Li2HgSiS2Se2 (Fmm2, no. 42)
functional: PET-MAD-S 1.6 (machine-learned potential)
compression modulus: 39 GPa

InGaS2 (P3m1)
functional: MACE-MPA-0+D3(BJ) (machine-learned potential)
compression modulus: 30 GPa

Ag2SiS3 (Cc)
functional: PET-OMat-S (machine-learned potential)
compression modulus: 52 GPa

9R-ZnS (R3m, no. 160)
functional: PET-MAD-S 1.6+D3(BJ) (machine-learned potential)
compression modulus: 78 GPa
expt.: ZnS (phase not stated): bulk modulus = 77.1 GPa

Rb2SnCl4 (C2/m, no. 12)
functional: PET-OMat-S (machine-learned potential)
remark: doubtful: it relaxed to a cell whose proportions differ from the given one's by over 8%
compression modulus: 10 GPa

1T-Lu2CCl2 (P-3m1)
functional: DFT (LDA)
compression modulus: 48 GPa

Ta5Sb (Cmmm, no. 65)
functional: SevenNet-l3i5 (machine-learned potential)
remark: doubtful: it relaxed to a cell whose proportions differ from the given one's by over 8%
compression modulus: 191 GPa

Ba4Rh2Au2CN (I4/mmm)
functional: DFT-r2SCAN
compression modulus: 62 GPa

TiNi7 (P-6m2, no. 187)
functional: DFT-r2SCAN
compression modulus: 211 GPa

V2Ta3Si4 (P2_1/c, no. 14)
functional: PET-OMat-S (machine-learned potential)
compression modulus: 190 GPa

Sn2TiS4Se2 (P3m1, no. 156)
functional: PET-MAD-S 1.6+D3(BJ) (machine-learned potential)
compression modulus: 39 GPa

K2CaH4 (I4/mmm, no. 139)
functional: DFT-PBEsol
compression modulus: 21 GPa

ordered PbCdSe0.5Te1.5 (I4/mmm, no. 139)
functional: PET-MAD-S 1.6 (machine-learned potential)
compression modulus: 44 GPa

CuNiS2 (P6_3/mmc, no. 194)
functional: MACE-MPA-0 (machine-learned potential)
compression modulus: 75 GPa

ZnTaNi2 (P4/mmm, no. 123)
functional: SevenNet-l3i5 (machine-learned potential)
compression modulus: 185 GPa

BaWO4 (I41/amd)
functional: DFT-PBEsol
compression modulus: 58 GPa
expt.: BaWO4 (scheelite, I41/a): bulk modulus = 57 GPa (powder x-ray diffraction under pressure)

Bi2CF2 (P-3m1, no. 164), lattice fixed to that of Y2CF2
functional: SevenNet-0 (machine-learned potential)
compression modulus: 130 GPa

CsNa2BiSe4 (I-42m, no. 121)
functional: vdW-DF-cx
compression modulus: 20 GPa

La2Ru3CoGa4 (P-4m2, no. 115)
functional: DFT-r2SCAN
compression modulus: 111 GPa

Ba2IrO4 (I4/mmm, no. 139)
functional: DFT-PBEsol
compression modulus: 131 GPa

Ta5Pd2 (I4/mmm, no. 139)
functional: PET-MAD-S 1.6 (machine-learned potential)
compression modulus: 161 GPa

Mo2ZnN (P6_3/mmc, no. 194)
functional: DFT-r2SCAN
compression modulus: 235 GPa

ordered Si0.5Ge0.5 (P6_3mc, no. 186)
functional: GFN1-xTB (tight binding)
compression modulus: 76 GPa

ScAgTe2 (P3m1, no. 156)
functional: DFT-HSE06
compression modulus: 49 GPa